HfSnSeS3, sheet, +2% uniaxial strain along a shortest lattice vector, other dimensions held by DFT (PBE) (remark: doubtful: the gap is so narrow that the bands may be crossed or inverted) => theoretical direct band gap 0.057 eV
WNi2Al (Fm-3m) by EAM (force field) (remark: without LO-TO splitting) => highest phonon wavenumber at q = 0 (without LO–TO splitting) 284 1/cm
Zr2HfO6 (P-3m1) by DFT (r2SCAN) => ρ 7.721 g/cm^3, ⟨d_NN⟩ 2.194 Å, a 3.591 Å, c 8.798 Å, average nearest-neighbor distance at the 8-coordinate Hf site 2.192 Å
KLiTe (P4/nmm) by DFT (LDA) => electron effective mass m* 0.23 m_0
matlockite-type SrFBr, [110] axis strained uniaxially by -2% by DFT (PBE) => mean atomic volume 23 Å^3/atom
Ti5NiBSi2 (Amm2), (001) in-plane biaxial strain of +1% by DFT (PBE) => electronic DOS in a window of about ±0.2 eV centered on the Fermi energy 0.930 states/eV per atom
zinc-blende gallium nitride, [111] axis strained uniaxially by +0.75% by DFT (PBE) => a 4.557 Å, ρ 5.878 g/cm^3, ⟨d_NN⟩ 1.971 Å, shortest bond length from Ga to its first coordination sphere 1.971 Å, longest Ga bond length in the first coordination shell 1.979 Å, average transverse strain -0.124 % [measured: unstrained GaN (cubic, F-43m): a = 4.52 Å (300 K); unstrained GaN (zincblende, F-43m): density 6.095 g/cm³]
Al2PAs (Cm), +0.8% biaxial strain in the (001) plane by PET-OMat-S (machine-learned potential) => mean atomic volume 22 Å^3/atom
Co3PtTe4 (P2/m) by MACE-MPA-0 (machine-learned potential) => enthalpy of formation -0.1 eV/atom
YTiO3 (Pm-3m), on the lattice of YAlO3 by DFT (r2SCAN) => magnetization M 0.0 μB/atom [measured: unstrained YTiO3 (phase not stated): saturation moment per atom 0.168 μB (4.2 K, b and c are easy axes, magnetization)]
GeSi3O8 (P2/m), -2.4% uniaxial strain along [100], other dimensions held by PET-OMat-S (machine-learned potential) => E_strain 5.702 meV per atom, stress along the uniaxial loading direction (positive for tension) -9.237 GPa
YSc2AlN4 (C2/m) by DFT (LDA) => theoretical electronic band gap 0.2 eV
Fe4GeSi3 (R3), (0001) in-plane biaxial strain of -1% by MACE-MPA-0 (machine-learned potential) => mean atomic volume 11 Å^3/atom
SiGe (Imm2) by DFT (PBE) (remark: without LO-TO splitting) => highest phonon wavenumber at q = 0 (without LO–TO splitting) 466 1/cm [measured: Si0.5Ge0.5 (diamond-type random alloy, Fd-3m): highest zone-centre phonon 490 cm⁻¹ (film, 300 K, Raman scattering)]
ZrWTe8 (P422) by DFT (PBEsol) => mean atomic volume 29 Å^3/atom
B1 sodium chloride by DFT (PBEsol) => mean atomic volume 22 Å^3/atom [measured: volume 22.19 Å³/atom (diffraction)]
La5Fe2Al3 (Cmcm) by DFT (PBE) => mean atomic volume 26 Å^3/atom
Hf2TiSiO8 (Cmm2) by PET-OMat-S (machine-learned potential) => mean atomic volume 11 Å^3/atom
In6CS (P-6m2) by MACE-MPA-0 (machine-learned potential) => mean atomic volume 27 Å^3/atom
arsenic trisulfide, 2D form by HSE06@PBE => EA 3.1 eV
Ge5Si (P-3m1), (0001) in-plane biaxial strain of -1% by Tersoff (force field) => lowest optical-branch frequency at the BZ center (negative for an imaginary mode) 54.79 1/cm
MgZnSiO4 (Imma) by MACE-MPA-0 (machine-learned potential) => shear modulus (VRH average) 69.51 GPa, polycrystalline Young's modulus (Hill) 182.4 GPa
CaNi3Si7 (R-3c) by DFT (PBE) => a 7.481 Å, c 19.00 Å
CoNiIn5Sn (P4mm), 1.5 GPa by DFT (PBEsol) => electronic DOS in a window of about ±0.2 eV centered on the Fermi energy 0.543 states/eV per atom, spin polarization around the Fermi energy 4.11 %, largest local spin magnetic moment μ_spin 0.542 μB